rhombohedral perovskite BiAlO3, antimony at the bismuth position, 12.5% Sb doping by DFT (PBEsol) -> theoretical widest gap near the Fermi level 2.678 eV, theoretical gap between filled and empty levels 2.678 eV
alpha-zinc orthovanadate by DD-RSH-CAM -> theoretical widest gap near the Fermi level 5.871 eV, theoretical gap between filled and empty levels 5.871 eV [observed: band gap 2.96 eV (powder, UV-vis absorption edge with integrating sphere)]